When Co2LaP2 (I4/mmm) at ambient pressure is measured, the highest zone-centre phonon is 347.6 cm⁻¹ (single crystal, Raman).
Task: estimate the r2SCAN meta-GGA result for ThCr2Si2-type Co2LaP2 (space group I4/mmm) (pressure: 6 GPa) (remark: without LO-TO splitting).
Answer: top optical phonon 395 cm⁻¹

Q: What does DFT (PBEsol) give for SnCuY (space group P4/nmm)?
A: The bulk modulus is 83 GPa.

Q: What does r2SCAN meta-GGA give for SrMgPd2Ga (space group I-4m2)?
A: The energy of formation is -0.7 eV per atom.

Q: What does GFN1-xTB (tight binding) give for Al2PAs (space group R-3m) (remark: without LO-TO splitting)?
A: The top optical phonon is 438 cm⁻¹.